{"compound": "RuCoSi4", "space_group": "R-3m", "system": "at 3 GPa", "method": "GGA-PBEsol", "density of states within about 0.2 eV of the Fermi level [states/eV per atom]": 0.353}
{"compound": "antifluorite magnesium stannide", "method": "PBE+D3(BJ)", "remark": "doubtful", "density of states within about 0.2 eV of the Fermi level [states/eV per atom]": 0.078}
{"compound": "tetragonal Pb2Al intermetallic", "space_group": "I4/mmm", "method": "GGA-PBEsol", "density of states within about 0.2 eV of the Fermi level [states/eV per atom]": 0.597}
{"compound": "orthorhombic ordered In0.25Al0.75Sb", "space_group": "Pmm2", "system": "with the lattice vectors of GaAl3Sb4", "method": "DFT-LDA", "density of states within about 0.2 eV of the Fermi level [states/eV per atom]": 0.628}
{"compound": "cubic perovskite cesium copper trichloride", "method": "GGA-PBE", "density of states within about 0.2 eV of the Fermi level [states/eV per atom]": 0.359}
{"compound": "orthorhombic ThAu intermetallic", "space_group": "Cmcm", "system": "-3% (001) biaxial strain", "method": "r²SCAN+D4", "density of states within about 0.2 eV of the Fermi level [states/eV per atom]": 0.978, "mean Fermi velocity [10⁵ m/s]": 3.506}
{"compound": "CuPF4", "space_group": "Cmmm", "system": "at 8 GPa", "method": "GGA-PBE", "density of states within about 0.2 eV of the Fermi level [states/eV per atom]": 0.405, "spin polarisation near the Fermi level [%]": -57.16, "largest spin moment on one atom [μB]": 0.131}
{"compound": "tetragonal Cr2FeRuN (chromium iron ruthenium nitride)", "space_group": "P4/mmm", "system": "+2% (110) biaxial strain", "method": "GGA-PBEsol", "density of states within about 0.2 eV of the Fermi level [states/eV per atom]": 1.246, "energy relative to the unstrained cell [meV/atom]": 15.31, "mean in-plane stress, positive in tension [GPa]": 11.26}
{"compound": "Cr3Si-type Nb3Pt", "system": "P = 8 GPa", "method": "GGA-PBE", "density of states within about 0.2 eV of the Fermi level [states/eV per atom]": 1.214}
{"compound": "monoclinic CuZr intermetallic", "space_group": "Cm", "method": "SCAN", "density of states within about 0.2 eV of the Fermi level [states/eV per atom]": 0.915}
{"compound": "double perovskite Ba2CoMoO6", "method": "GGA-PBE", "remark": "not the ground state", "density of states within about 0.2 eV of the Fermi level [states/eV per atom]": 0.466, "spin polarisation near the Fermi level [%]": -99.96, "largest spin moment on one atom [μB]": 2.545, "experiment": "ordered moment = 2 μB (for Co, 4 K, neutron diffraction)"}
{"compound": "WAsBr", "system": "nanosheet, -0.5% in-plane biaxial strain", "method": "r2SCAN meta-GGA", "remark": "doubtful", "density of states within about 0.2 eV of the Fermi level [states/eV per atom]": 0.190}
{"compound": "trigonal TaReS3Te", "space_group": "P3m1", "method": "r²SCAN+rVV10", "density of states within about 0.2 eV of the Fermi level [states/eV per atom]": 0.731}
{"compound": "orthorhombic AuAg2In2 intermetallic", "space_group": "Aea2", "method": "GGA-PBEsol", "density of states within about 0.2 eV of the Fermi level [states/eV per atom]": 0.378}
{"compound": "WPCl", "space_group": "P-6m2", "method": "GGA-PBEsol", "density of states within about 0.2 eV of the Fermi level [states/eV per atom]": 0.671}
{"compound": "rhombohedral CoCdO2 (cobalt cadmium oxide)", "space_group": "R-3m", "system": "with the lattice vectors of CoNiO2", "method": "GGA-PBE", "remark": "doubtful", "density of states within about 0.2 eV of the Fermi level [states/eV per atom]": 0.916}